ferroelectric LiNbO3, -1.6% uniaxial strain along [0001] / HSE06@PBE / calculated band gap: 5.5 eV; vs experimental value: unstrained LiNbO3 (R3c): optical gap 3.8 eV (optical absorption)
ClNZn2 (P3m1, no. 156), +1% biaxial strain in the (0001) plane / PBEsol0 / calculated band gap: 1.7 eV; vs experimental value: unstrained ClNZn2 (Pna21): band gap 3.21 eV
CuLaOTe (P4/nmm, no. 129) / HSE06 / calculated band gap: 2.3 eV; vs experimental value: band gap 2.4 eV (powder, optical measurement)
As2In2Sr (P63/mmc, no. 194), -3.6% uniaxial strain along [11-20], other dimensions held / SCAN / calculated band gap: 0.2 eV
AlFe3GeMo3 (Pm, no. 6), +2.4% biaxial strain in the (010) plane, other dimensions held / PBE / calculated band gap: 0.0 eV
HfPtSi (Pnma), -3% uniaxial strain along [001] / optB88-vdW / calculated band gap: 0.0 eV
Al3O8ScZn2 (R-3m, no. 166) / WC / calculated band gap: 3.6 eV
Ti4Co3Ni5Sn4 (P-43m), on the lattice of V4Co3Ni5Sn4 / PBEsol / calculated band gap: 0.0 eV
Mg4TiSnO8 (F-43m) / HSEsol / calculated band gap: 4.7 eV
Li2P3 (C2/m, no. 12) / PBEsol+D3(BJ) / calculated band gap: 0.7 eV
Co2Si2Zr (I4/mmm, no. 139), +1.5% shear strain between [100] and [001] / PBEsol / calculated band gap: 0.0 eV
Ga2PAs (P3m1) / HSE06 / calculated band gap: 1.5 eV; vs experimental value: GaP0.5As0.5 (alloy, F-43m): band gap 2.05 eV
BiO4Sb (Cmmm, no. 65), +1.6% uniaxial strain along [001] / PBE / calculated band gap: 0.7 eV
ordered In0.5Ga0.5P0.5As0.5 (Pm, no. 6) / PBEsol / calculated band gap: 0.3 eV
ordered BeTe0.25S1.75 (F-43m, no. 216) / HSE06 / calculated band gap: 0.0 eV
CuO (P63/mmc, no. 194), +1% biaxial strain in the (0001) plane / LDA (remark: doubtful: it relaxed to a cell whose proportions differ from the given one's by over 8%) / calculated band gap: 0.0 eV